Computed values

Within LDA, neutral V_Ga in ordered Ga0.5Al0.5P (R3m, no. 160) (28-atom cell, μi = μi(pure element)) (remark: doubtful: it includes the strain energy of another functional's geometry) is found to have a formation energy E_f of 3.20 eV.
A 2D sheet of In4TeSe2S (Cm, no. 8) (2-layer-thick film) was studied in PBE, where its calculated minimum vertical band gap equals 1.075 eV.
Within PBE+D3(BJ), HfPtSSe3 (Cm, no. 8) is found to have an average interlayer distance d of 5.863 Å.
Sn2BiNbO6 (R3, no. 146) was studied in r²SCAN+rVV10, where its E_f equals -1.85 eV atom⁻¹.
Within LDA, the (11-20) facet of wurtzite AlP (P63mc, no. 186) (slab thickness = 3.9 Å) is found to have an electron affinity χ of 3.79 eV.
Within PBE, neutral In_i in ordered In1.5Ga0.5O3 (R3, no. 146) (calculated in a cell of 40 atoms) is found to have a maximum atomic displacement in the host lattice of 0.680 Å.
Within rVV10, a 2D sheet of ordered InSe0.5S0.5 (P63mc, no. 186) (3-layer-thick film) is found to have a conduction-band effective mass of 0.16 mₑ.
The (1 1 0) facet of rock-salt ScN (slab thickness = 9.6 Å) was studied in PBEsol (remark: doubtful: it includes the strain energy of another functional's geometry), where its surface energy γ equals 2.81 J/m2.
K2GeAs2 (Ibam, no. 72) was studied in r2SCAN, where its unit-cell parameter a equals 7.020 Å, its lattice parameter b equals 13.39 Å and its lattice constant c equals 6.569 Å. Experiment gives it a = 7.028, b = 13.292, c = 6.548 Å (diffraction, on the paper's own axes).
A (0001) surface slab of Ga (~12 Å thick, outermost Ga replaced by In) was studied in vdW-DF2, where its WF equals 4.18 eV.
A neutral B interstitial in L11 NiCu (R-3m) (32-atom cell) was studied in PBEsol, where its maximum atomic displacement in the host lattice equals 0.163 Å.
The (001) surface of TaP4 (C2/c) (11.1 Å film) was studied in PBEsol, where its average nearest-neighbor distance ⟨dNN⟩ equals 2.246 Å, its slab thickness between the outermost nuclei equals 9.335 Å and its shortest interatomic contact equals 2.193 Å.